Computed values

## Sr₃Zn₂Ge₄ in C2/m
r²SCAN results
shortest Zn–Ge distance: 2.43 Å
shortest Sr–Ge distance: 3.26 Å

## SnVSbO₆ in P-31c
r²SCAN+U results
electron density-of-states effective mass: 0.33 m_0
NC (300 K): 4.8e+18 cm^-3
separation between the lowest conduction band and the next one of the same spin: 0.52 eV
mh*: 5.5 m_0
hole density-of-states effective mass: 13 m_0
effective density of states in the valence band at room temperature: 1.1e+21 cm^-3

## Gd2Sc2Si2C in I4/mmm
r²SCAN results
EFG Vzz (Gd): -16.3 ×10²¹ V/m²
gadolinium electric field gradient (EFG) asymmetry parameter: 0.01
magnitude of the Gd quadrupole coupling constant: 502 MHz
frequency of the uppermost Gd NQR line: 251 MHz
EFG Vzz (Sc): -11.4 ×10²¹ V/m²
scandium electric field gradient (EFG) asymmetry parameter: 0.00

## Zr₂S in P6₃/mmc
r²SCAN results
shear modulus: 67.5 GPa
E: 172 GPa
Poisson ratio: 0.27
density ρ: 5.81 g/cm^3
bulk modulus (K): 124 GPa
AU: 0.29

## Gd₂NiPtO₆ in P2₁/c
r²SCAN+U results
E_above_hull: 5 meV atom⁻¹
density ρ: 9.41 g/cm^3
formation energy per atom including spin-orbit coupling: -2.451 eV/atom

## Y₂MgRu in P4/mmm
r²SCAN results
DOS(EF): 0.58 per eV per atom

## PbCdGeO₅ in C2/c
HSE results
computed smallest direct gap: 2.32 eV
bandgap calculated with spin–orbit coupling (SOC): 2.27 eV
computed minimum direct band gap with spin-orbit coupling: 2.33 eV

## YMg₁₁In in C2/m
r²SCAN results
interband part of Im ε(ω) at a photon energy of 0.5 eV: 88
interband part of Im ε(ω) at a photon energy of 0.75 eV: 76
interband part of Im ε(ω) at a photon energy of 1 eV: 60
interband part of Im ε(ω) at a photon energy of 1.25 eV: 55
interband part of Im ε(ω) at a photon energy of 1.5 eV: 44
interband part of Im ε(ω) at a photon energy of 2 eV: 22

## Y₄AuTe₂Se in P2/m
r²SCAN+rVV10 results
Re(ε) at 633 nm: 2.8
optical dielectric constant (imaginary part, 633 nm): 7.2

## MnCoGa₂ in I4/mmm
r²SCAN results
number of electrons in occupied 3d states per Mn atom: 5.7
DOS-weighted average of E − EF over occupied Mn 3d states: -2.87 eV
number of electrons in occupied 3d states per Co atom: 7.9
DOS-weighted average of E − EF over occupied Co 3d states: -2.10 eV
number of electrons in occupied 4s states per Ga atom: 1.1
DOS-weighted average of E − EF over occupied Ga 4s states: -7.58 eV

## Ta6Mn5Fe in Immm
r²SCAN results
D(EF) with spin-orbit interaction: 0.46 per eV per atom
E_coh (SOC): 5.60 eV/atom

## NaNiPaTe₃ in P2₁/m
r²SCAN+rVV10 results
D(EF) with spin-orbit interaction: 0.50 per eV per atom

## Sc₂Zn₃Ga₂ in C2/m
r²SCAN results
unscreened free-electron (Drude) plasma energy: 4.44 eV
lowest unscreened intraband plasma energy over electric-field directions: 3.87 eV
lowest bulk plasmon energy: 14.04 eV
αs (opaque sample): 44 %
luminous transmittance T_lum for a 10 nm thin film: 24 %
energy width ΔE of the hyperbolic window: 0.00 eV

## AgNbSe₂ in P6₃/mmc
r²SCAN results
mean net atomic charge of Ag from Bader analysis: 0.24 e
mean net atomic charge of Nb from Bader analysis: 1.37 e
mean net atomic charge of Se from Bader analysis: -0.81 e

## Cu₂GaSe₂S in Cc
r²SCAN results
number of electrons in occupied 3d states per Cu atom: 9.6
DOS-weighted average of E − EF over occupied Cu 3d states: -2.20 eV
number of electrons in occupied 4s states per Ga atom: 1.0
DOS-weighted average of E − EF over occupied Ga 4s states: -7.75 eV
number of electrons in occupied 4p states per Ga atom: 1.7
number of electrons in occupied 4p states per Se atom: 4.6

## Sc₂Ni₆Si in P-3m1
r²SCAN results
plasma frequency: 3.62 eV
r.m.s. Fermi speed: 3.67 ×10⁵ m/s
figure of merit ρ0λ: 15.0 ×10⁻¹⁶ Ω m²
ħω_p,min: 2.94 eV
highest plasma frequency ωp in any direction: 4.70 eV
ρλ product along the best axis: 9.53 ×10⁻¹⁶ Ω m²

## C₇H₈FNO₂S in P2₁/c
r²SCAN+rVV10 results
electron density-of-states effective mass: 2.6 m_0
NC (300 K): 1e+20 cm^-3
energy offset of the second conduction band from the first: 0.04 eV
mh*: 8.7 m_0
hole density-of-states effective mass: 5.5 m_0
effective density of states in the valence band at room temperature: 3.3e+20 cm^-3

## Sr3NiTc2O9 in P-3m1
r²SCAN+U results
PDOS(EF) of strontium 4d orbitals per eV per atom of Sr: 0.032
PDOS(EF) of nickel 3d orbitals per eV per atom of Ni: 0.035
PDOS(EF) of technetium 4d orbitals per eV per atom of Tc: 0.87
PDOS(EF) of oxygen 2p orbitals per eV per atom of O: 0.13

## Cu₂NiAsO₆ in C2/c
r²SCAN+U results
electron effective mass along b: 2.9 m_0
electron effective mass at 30° from c*: 7.8 m_0
me* at 4° from [101]: 20 m_0

## cubic perovskite cesium calcium fluoride
r²SCAN results
conduction-band effective mass: 0.46 m_0

## C₆H₁₆Cl₄N₂O₄Pd in P-1
r²SCAN+rVV10 results
electron density-of-states effective mass: 9.2 m_0
NC (300 K): 7e+20 cm^-3
energy offset of the second conduction band from the first: 1.94 eV
mh*: 29 m_0
hole density-of-states effective mass: 17 m_0
effective density of states in the valence band at room temperature: 1.8e+21 cm^-3

## Hf2ZrRu5B2 in P4/mbm
r²SCAN results
worst-axis resistivity scaling figure of merit ρ0 × λ: 18.7 ×10⁻¹⁶ Ω m²

## lithium tantalate (LiTaO₃) in P2₁3
r²SCAN results
electron density-of-states effective mass: 7.1 m_0
NC (300 K): 4.7e+20 cm^-3
energy offset of the second conduction band from the first: 0.00 eV
mh*: 3.5 m_0
hole density-of-states effective mass: 14 m_0
effective density of states in the valence band at room temperature: 1.3e+21 cm^-3

## Cs₂RbGaBr₄ in Imma
r²SCAN + SOC results
spin-splitting energy ΔE (VB): 0.00 meV
valence-band spin-splitting constant: 0.00 eV Å
conduction-band spin splitting: 0.00 meV
spin-splitting parameter α of the conduction band: 0.00 eV Å

## Sr₂CrSbO₆ in Fm-3m
HSE results
max abs(m) in Cr atomic spheres: 2.44 μ_B
experiment: Sr2CrSbO6 (P-1): ordered moment 2.368 μB (for Cr, 2 K, neutron powder diffraction)

## Zr₆WTe₂ in P-62m
r²SCAN results
D(EF) with spin-orbit interaction: 0.76 per eV per atom

## CoPdRh2O6 in Cmmm
r²SCAN+U results
interband part of Im ε(ω) at a photon energy of 0.5 eV: 25
interband part of Im ε(ω) at a photon energy of 0.75 eV: 16
interband part of Im ε(ω) at a photon energy of 1 eV: 7.2
interband part of Im ε(ω) at a photon energy of 1.25 eV: 4.8
interband part of Im ε(ω) at a photon energy of 1.5 eV: 3.1
interband part of Im ε(ω) at a photon energy of 2 eV: 2.7

## Mg₂PtSn₂ in P-1
r²SCAN results
single-crystal elastic constant C44: 31.3 GPa
single-crystal elastic constant C55: 2.7 GPa
single-crystal elastic constant C66: 23.0 GPa
single-crystal elastic constant C14: 5.6 GPa
single-crystal elastic constant C15: 0.8 GPa
single-crystal elastic constant C16: -0.2 GPa

## C₁₄S₄F₈ in P2₁/c
r²SCAN+rVV10 results
avg. Bader vol. (C): 8.6 Å^3
avg. Bader vol. (S): 24.4 Å^3
avg. Bader vol. (F): 15.3 Å^3

## SbAsP₂ in Cm
r²SCAN+rVV10 results
conduction-band effective mass: 0.28 m_0

## vanadium(II) bromide (VBr₂) in R-3m
r²SCAN+U+rVV10 results
electron density-of-states effective mass: 5.7 m_0
NC (300 K): 3.4e+20 cm^-3
separation between the lowest conduction band and the next one of the same spin: 0.00 eV
mh*: 5.0 m_0
hole density-of-states effective mass: 6.4 m_0
effective density of states in the valence band at room temperature: 4e+20 cm^-3

## YPdSn₂ in P4/nmm
r²SCAN results
single-crystal elastic constant C11: 123 GPa
single-crystal elastic constant C12: 55.8 GPa
single-crystal elastic constant C13: 62.9 GPa
single-crystal elastic constant C33: 194 GPa
single-crystal elastic constant C44: 15.5 GPa
single-crystal elastic constant C66: 44.7 GPa